Computed values

Ba<sub>4</sub>CaTe<sub>5</sub> (I4/mmm, tetragonal) by hybrid DFT (HSE06) → computed electronic band gap 2.2 eV
ZrV<sub>5</sub>W<sub>2</sub> (I4/mmm, tetragonal) by HISS → computed electronic band gap 0.0 eV
YRhPb (P4/nmm, tetragonal) by hybrid DFT (HSE06) → computed electronic band gap 0.0 eV
1T-HfS<sub>2</sub> (P-3m1, trigonal), +1.5% biaxial strain in the (0001) plane, other dimensions held by HSE06+D3(BJ) → computed electronic band gap 2.0 eV; vs measured: unstrained HfS2 (1T octahedral layered, P-3m1): band gap = 1.96 eV